DFT results

AgBiS2(11-20) (R-3m, #166) (8.3 Å film) was studied in DFT-PBEsol, where its mean NN distance equals 2.391 Å, its film thickness measured between the outermost atomic centers equals 6.015 Å and its minimum nearest-neighbour distance equals 2.321 Å.
GaAl2As3 (C2/m, #12) was studied in DFT-PBE, where its electronic DOS in a window of about ±0.4 eV centered on the Fermi energy equals 0.416 states/eV per atom.
Within DFT (LDA), Ba2ZrSnO6 (P4/mmm) is found to have a density of 6.849 g/cm3, a mean NN distance of 2.229 Å, a lattice parameter a of 5.825 Å, a c-axis lattice parameter of 4.149 Å and an average nearest-neighbor distance around Ba (CN = 4) of 2.912 Å.
TaNbCN(11-20) (P3m1, #156) (6.0 Å film) was studied in DFT-PBE, where its mean NN distance equals 2.110 Å, its film thickness measured between the outermost atomic centers equals 4.298 Å and its minimum nearest-neighbour distance equals 2.017 Å.
As measured, the (110) surface of Rh (Fm-3m) has a work function of 4.86 eV (single crystal, (110) face, recommended value from a review of measurements). Rh(110) (Fm-3m, #225) (13.4 Å film) was studied in DFT (LDA), where its work function equals 5.04 eV.
BaSn(001) (Cmcm, #63) (7.1 Å film) was studied in DFT-PBE, where its computed band gap equals 0.00 eV.
Within DFT-PBEsol, the (100) surface of SrCdSbF (P4/nmm) (8.9 Å film) is found to have an ionization potential of 3.08 eV.
Co3PdGe4 (C2/m, #12) was studied in MACE-MPA-0 (machine-learned potential), where its frequency of the lowest Γ-point optical mode (negative values denote imaginary frequencies) equals 60.71 cm⁻¹.
Within PET-OMat-S+D3(BJ) (machine-learned potential), a two-dimensional (2D) nanosheet of BiSb3Te4Se2 is found to have a ΔH_f of -0.12 eV/atom.
When bulk TiO2 (rutile, P42/mnm) is measured, the smallest direct gap is 3.2 eV. Within DFT-PBEsol, the (001) surface of rutile (TiO2) (5.9 Å film) is found to have a computed direct band gap of 2.763 eV.
Within PET-OMAD-S (machine-learned potential), Ti2HfCN2 (Imm2) is found to have a ΔH_f of -1.65 eV/atom.
S_N (site 2 of 3) in Zr4TiN5 (R-3m, #166) (20% S) was studied in DFT-PBEsol, where its electronic DOS in a window of about ±0.4 eV centered on the Fermi energy equals 0.415 states/eV per atom.
Within PBE+D3(BJ), neutral V_Hf (site 2 of 2) in Hf4ZrTi3S16 (P-3m1, #164) (24-atom cell) (remark: doubtful: the moment doesn't fit the electron count, so bands are partly filled on this k-mesh) is found to have a total spin magnetic moment of the cell of 2.132 μB and a maximum local spin moment of 0.247 μB.
Th2Cu(101) (I4/mcm, #140) (4.4 Å film) was studied in DFT (r2SCAN), where its E_surf equals 1.26 J/m^2.
Within DFT-PBE, SiSbAsO7 (P63, #173) is found to have a directionally averaged hole effective mass (harmonic mean) of 3.039 mₑ.
YAl2N3(110) (Cmc21, #36) (15.0 Å film) was studied in DFT-PBEsol, where its CBM depth below vacuum equals 1.63 eV.
Within r2SCAN+D4, Ga3AsSb2 (I-4m2, #119) is found to have a computed band gap of 0.28 eV.
Within PET-MAD-S 1.6 (machine-learned potential), neutral V_W (site 3 of 3) in W3Mo2N5 (Cm, #8) (30-atom cell, from the pure elements) is found to have a formation enthalpy of -2.30 eV.
Within PBE0@PBE, InAl2P3(11-20) (P3m1, #156) (8.0 Å film) is found to have a computed band gap of 2.81 eV.
Within DFT-PBEsol, a neutral Al-on-Ti antisite in TiNbAl6 (Cmmm) (32-atom cell) is found to have an average outward displacement of the defect's nearest neighbors of 0.036 Å and a maximum host-atom displacement of 0.046 Å.
Hf2ZrSnO8 (Immm, #71) was studied in LAK (remark: doubtful: it includes the strain energy of another functional's geometry), where its mixing energy relative to HfSnO4 and HfZrO4 in the Cmmm structure equals 13.58 meV atom⁻¹.
Within DFT-PBE, the (11-20) surface of Co2NiSi6 (P-3m1) (7.6 Å film) is found to have a mean NN distance of 2.319 Å, a film thickness measured between the outermost atomic centers of 5.865 Å and a minimum nearest-neighbour distance of 2.282 Å.
Within DFT-PBEsol, K5Cl3Br2 (R-3m, #166) is found to have a lattice parameter a of 4.501 Å and a c-axis lattice parameter of 55.25 Å.
Within LAK, a neutral Li interstitial in GeSi2N4 (Cc) (28-atom cell, from the pure elements) (remark: doubtful: it includes the strain energy of another functional's geometry) is found to have a formation enthalpy of 4.63 eV.
Within DFT-PBE, InBNP(11-20) (P3m1, #156) (8.4 Å film) is found to have an E_surf of 0.58 J/m^2.
Within PET-OMat-S (machine-learned potential), a neutral W vacancy in WAlBi (I4mm) (27-atom cell, from the pure elements) is found to have a formation enthalpy of -0.33 eV.
Pb2TeSe (P4/mmm, #123) was studied in hybrid DFT (HSE06) (remark: doubtful: it includes the strain energy of another functional's geometry), where its mixing energy relative to PbTe and PbSe in the Fm-3m structure equals 32.78 meV atom⁻¹.
A neutral Al vacancy in AlIn3P2As2 (Pm) (32-atom cell, from the pure elements) was studied in PBE+D3 (remark: doubtful: it includes the strain energy of another functional's geometry), where its formation enthalpy equals 4.16 eV.
Within DFT (LDA), Hg3B2O6 (R-3c) (remark: doubtful: it relaxed to a cell whose proportions differ from the given one's by over 8%) is found to have an average electron effective mass of 1.24 mₑ.
Within DFT-PBEsol, neutral Ga_Ir in CsCl-type IrGa (Pm-3m, #221) (32-atom cell, Ir-rich) (remark: doubtful) is found to have a formation enthalpy of 2.78 eV.
Experimentally, CdS (phase not stated) has an ionisation energy of 6.7 eV (single crystal, (110) face, 1x1 surface). Within HSE06@PBE, the (110) surface of zinc-blende CdS (F-43m) (14.4 Å film) is found to have an ionization potential of 6.62 eV.
Neutral S_Se (site 2 of 2) in Cd5SSe4 (Imm2, #44) (30-atom cell) was studied in DFT (r2SCAN), where its computed largest E_g near the Fermi energy equals 1.106 eV and its computed HOMO-LUMO energy gap ΔE_HL equals 1.106 eV.